ZnGeN2 (zinc germanium nitride) (P-4m2, #115)
functional: hybrid DFT (HSE06)
cell volume per atom: 11.3 Å^3/atom
experiment: ZnGeN2 (Pna21): volume 11.40 Å³/atom (diffraction)

AlZn2 (I4/mmm, #139)
functional: DFT (r2SCAN)
ρ: 5.86 g/cc
density of states at the Fermi level: 0.32 per eV per atom